DFT results

r2SCAN+rVV10 gives Au$_2$Cs$_2$Cu (space group Cmce) a volume of 29.5 Å³ per atom.
r2SCAN meta-GGA predicts that BCo$_2$Mn (space group Pnma) has a compression modulus of 218 GPa.
HSE06 hybrid DFT predicts that In$_2$Mg$_2$O$_5$ (space group Pbam) has a computed band-gap energy of 3.25 eV.
r2SCAN+rVV10 predicts that a (0001)-oriented Ge$_6$Sn surface (space group R-3) has a surface formation energy of 1.20 J m-2.
HSE06 hybrid DFT predicts that BaBeCd$_2$O$_4$ (space group I-42m) has a computed band-gap energy of 2.52 eV.
HSEsol gives BiInO3 (space group Pna21) a volume of 13.7 Å³ per atom. Experiment gives BiInO3 (Pna21) a volume of 13.99 Å³/atom (diffraction).
HSE06 hybrid DFT gives rock-salt SrTe (space group Fm-3m) a computed E$_g$ (direct) of 3.29 eV. As measured, it has a smallest direct gap of 3.6 eV (optical spectroscopy).
r2SCAN+rVV10 gives CsCu$_3$O$_2$ (space group P-3m1) a compression modulus of 24 GPa.